| Formula | Space group | Theory | Remark | Result | experiment |
|---|---|---|---|---|---|
| B1 zinc oxide | - | DFT-PBEsol | - | average high-frequency dielectric constant 5.417; n_avg (long-wavelength limit, mean over directions) 2.327; signed birefringence (n_ε − n_ω) 0.000 | ZnO (hexagonal): refractive index = 2.01 (powder, pigment); ZnO (hexagonal, P63mc): size of the birefringence = 0.016 (at 589 nm); ZnO (wurtzite, P63mc): electronic permittivity = 3.75 |
| Al₃BP₄ | P4̄3m | DFT-PBEsol | doubtful | average high-frequency dielectric constant 9.593; n_avg (long-wavelength limit, mean over directions) 3.097 | - |
| CdMg₃SeTe₂S | Pmm2 | DFT-PBEsol | - | average high-frequency dielectric constant 5.765; n_avg (long-wavelength limit, mean over directions) 2.401 | - |
| NaLi3Cl4 | Pm-3m | DFT-PBEsol | - | average high-frequency dielectric constant 2.896; n_avg (long-wavelength limit, mean over directions) 1.702; signed birefringence (n_ε − n_ω) 0.000 | - |
| Ga₄Al₂P₅As | Cm | DFT-PBEsol | - | average high-frequency dielectric constant 10.04; n_avg (long-wavelength limit, mean over directions) 3.168 | - |
| ScIn2AlN4 | Pmmm | DFT-PBE | doubtful | average high-frequency dielectric constant 8.832 | - |
| Na₃PN₂O₆ | Imm2 | DFT-PBEsol | - | average high-frequency dielectric constant 2.512; n_avg (long-wavelength limit, mean over directions) 1.585 | - |
| ilmenite-type lithium niobate | - | DFT-PBEsol | - | average high-frequency dielectric constant 4.495; n_avg (long-wavelength limit, mean over directions) 2.120; signed birefringence (n_ε − n_ω) -0.419 | LiNbO3 (R3c): electronic permittivity = 4.5 (single crystal, at 1060 nm, square of refractive index at 1.06 um), refractive index = 2.3 (at 515 nm), size of the birefringence = 0.086 (single crystal, at 633 nm) |
| CsRbAgInCl₆ | F4̄3m | DFT-PBE | doubtful | average high-frequency dielectric constant 3.603; n_avg (long-wavelength limit, mean over directions) 1.898 | - |
| Th₂SiGeO₈ | I4̄m2 | DFT-r2SCAN | - | average high-frequency dielectric constant 3.611; n_avg (long-wavelength limit, mean over directions) 1.900; signed birefringence (n_ε − n_ω) 0.066 | - |
| Ga₄Al₂P₃N₃ | C222 | DFT-r2SCAN | - | average high-frequency dielectric constant 7.819; n_avg (long-wavelength limit, mean over directions) 2.796 | - |
| CsRbPtCl₆ | F4̄3m | DFT-PBEsol | - | average high-frequency dielectric constant 3.022; n_avg (long-wavelength limit, mean over directions) 1.738; signed birefringence (n_ε − n_ω) 0.000 | - |
| InGaAl₂P₃As | Cm | DFT-r2SCAN | - | average high-frequency dielectric constant 8.742; n_avg (long-wavelength limit, mean over directions) 2.957 | - |
| corundum (alumina) | - | DFT (LDA) | - | average high-frequency dielectric constant 3.219; n_avg (long-wavelength limit, mean over directions) 1.794; signed birefringence (n_ε − n_ω) -0.011 | electronic permittivity = 3.1 (single crystal, 300 K), refractive index = 1.77 (sapphire, visible), size of the birefringence = 0.008 (corundum, single crystal, visible) |
| cubic boron arsenide | - | PBEsol+D3(BJ) | - | average high-frequency dielectric constant 9.967; n_avg (long-wavelength limit, mean over directions) 3.157; signed birefringence (n_ε − n_ω) 0.000 | refractive index = 3.29 (at 657 nm, Fabry-Perot interference) |
| BaSrTi2O6 | Fm-3m | DFT-PBEsol | - | average high-frequency dielectric constant 6.571; n_avg (long-wavelength limit, mean over directions) 2.563; signed birefringence (n_ε − n_ω) 0.000 | Ba0.5Sr0.5TiO3 (alloy, Pm-3m): electronic permittivity = 5.72 (298 K, square of refractive index, film deposited at 40% OMR, refractive index squared), refractive index = 2.45 (film, at 470 nm, 298 K) |
| K₄Se₃S₃ | P1 | DFT-PBEsol | doubtful | average high-frequency dielectric constant 5.458; n_avg (long-wavelength limit, mean over directions) 2.336 | - |
| Al3GaH12 | R-3m | DFT-PBEsol | - | average high-frequency dielectric constant 4.112; n_avg (long-wavelength limit, mean over directions) 2.028 | - |
| Na2O | Fm-3m | DFT-PBE | - | average high-frequency dielectric constant 3.246; n_avg (long-wavelength limit, mean over directions) 1.802; signed birefringence (n_ε − n_ω) 0.000 | - |
| α-quartz germanium dioxide | - | DFT-PBE | - | average high-frequency dielectric constant 3.125; n_avg (long-wavelength limit, mean over directions) 1.768; signed birefringence (n_ε − n_ω) 0.031 | refractive index = 1.735 (quartz), size of the birefringence = 0.04 (hexagonal); GeO2 (P42/mnm): electronic permittivity = 4.1 (in the basal plane) |
| TiSi₂O₆ | C2 | DFT-PBE | - | average high-frequency dielectric constant 2.828; n_avg (long-wavelength limit, mean over directions) 1.682 | - |
| Cu4ICl3 | P-43m | DFT-PBEsol | doubtful: differences from other cells or methods may come from unequal k-meshes, smearings or other settings | average high-frequency dielectric constant 6.295 | - |
| Li₈SiGeO₈ | Amm2 | DFT-PBE | - | average high-frequency dielectric constant 2.850; n_avg (long-wavelength limit, mean over directions) 1.688 | - |
| Sc₃InGa₂N₆ | Cm | DFT-PBEsol | doubtful | average high-frequency dielectric constant 9.497; n_avg (long-wavelength limit, mean over directions) 3.082 | - |
| Mg₂SiGeAs₄ | I4̄ | DFT-PBEsol | doubtful | average high-frequency dielectric constant 11.28; n_avg (long-wavelength limit, mean over directions) 3.359 | - |
| Cs4Br3Cl | Im-3m | DFT-PBEsol | - | average high-frequency dielectric constant 3.127; n_avg (long-wavelength limit, mean over directions) 1.768; signed birefringence (n_ε − n_ω) 0.000 | - |
| cubic SrTiO3 | Pm-3m | DFT-PBE | - | average high-frequency dielectric constant 6.336 | electronic permittivity = 5.1 (cubic perovskite, single crystal, ellipsometry) |
| CdInGaSe₄ | I4̄ | DFT-PBE | doubtful | average high-frequency dielectric constant 7.622; n_avg (long-wavelength limit, mean over directions) 2.761 | - |
| rutile titanium dioxide | - | DFT-PBEsol | - | average high-frequency dielectric constant 7.962; n_avg (long-wavelength limit, mean over directions) 2.822 | electronic permittivity = 7 (rutile), refractive index = 2.9 (rutile, larger of the two principal indices) |
| chalcopyrite AgGaS2 | I-42d | DFT-PBEsol | doubtful | average high-frequency dielectric constant 7.545; n_avg (long-wavelength limit, mean over directions) 2.747 | electronic permittivity = 5.7 (optical reflectivity), refractive index = 2.4 (chalcopyrite) |
| Hf3TiO8 | Immm | DFT-PBEsol | - | average high-frequency dielectric constant 5.429; n_avg (long-wavelength limit, mean over directions) 2.330 | - |
| SnGeO4 | I41md | DFT-PBEsol | doubtful | average high-frequency dielectric constant 4.620; n_avg (long-wavelength limit, mean over directions) 2.149 | - |